Simulation summary

## Ge2BiSc3Te8 [Pm, monoclinic], +1% axial strain in the [010] direction
r2SCAN+rVV10 results
volume: 30.6 A^3/atom

## Zr2SnS2Se4 [P3m1, trigonal]
vdW-DF2 results
calculated band gap: 0.40 eV

## NpPt2Ge2 [I4/mmm, tetragonal]
LDA results
remark: not the ground state
total magnetic moment per atom: 0.79 Bohr magnetons per atom

## Cu2CdGeS2Te2 [Fmm2, orthorhombic]
LDA results
remark: doubtful: it includes the strain energy of another functional's geometry
heat of formation: -0.25 eV per atom

## C12H6Se6 [C2/c, monoclinic]
r2SCAN+D3(BJ) results
calculated band gap: 1.10 eV

## D022 vanadium trialuminide [I4/mmm, tetragonal], +1.2% shear, axes [100] and [001]
PBEsol results
average DOS within approximately ±0.2 eV of the Fermi level: 0.255 states/eV per atom
avg. Fermi velocity v_F: 1.995 10⁵ m/s
E_strained − E_unstrained: 0.692 meV atom⁻¹
shear stress τ: 1.275 GPa

## Mg2NiCu [Fm-3m, cubic]
r2SCAN results
bulk modulus B: 87 GPa

## Na2BaBe2F8 [R-3m, rhombohedral]
HSE06 results
remark: doubtful
hole effective mass (harmonic mean over directions): 7.963 m_0

## Ga3Al2N3Sb2 [Cm, monoclinic]
TPSS results
average DOS within approximately ±0.2 eV of the Fermi level: 0.103 states/eV per atom

## In4GaP2As3 [Cm, monoclinic]
SCAN+rVV10 results
remark: doubtful: it includes the strain energy of another functional's geometry
heat of formation: -0.30 eV per atom

## hexagonal close-packed nickel, +1.5% axial strain in the [0001] direction
r2SCAN-L results
average DOS within approximately ±0.2 eV of the Fermi level: 1.726 states/eV per atom
avg. Fermi velocity v_F: 2.432 10⁵ m/s
spin polarization P close to the Fermi level: -81.25 %
maximum site-projected spin moment: 0.671 Bohr magnetons
E_strained − E_unstrained: 2.799 meV atom⁻¹
tension-positive uniaxial stress: 4.262 GPa
experimental value: unstrained Ni (Fm-3m): ordered moment 0.62 μB (for Ni, neutron scattering)

## Sc4RuAg3 [P4/mmm, tetragonal]
r2SCAN-L results
average DOS within approximately ±0.2 eV of the Fermi level: 0.766 states/eV per atom

## ordered Sr0.5Ca0.5F2 [Cmcm, orthorhombic]
HSE06+BSE results
binding energy of the first direct exciton: 1.641 eV
E_X (lowest bright state): 5.807 eV
n_BSE(589 nm): 1.458

## Pt4Cu3Sn [I4/mmm, tetragonal]
r2SCAN+rVV10 results
heat of formation: -0.31 eV per atom

## ZnSc2GeO6 [P4/mmm, tetragonal], fixed ZnIn2GeO6 cell
LAK results
average DOS within approximately ±0.2 eV of the Fermi level: 0.149 states/eV per atom

## Ag2B [P63/mmc, hexagonal]
PBEsol results
volume: 13.7 A^3/atom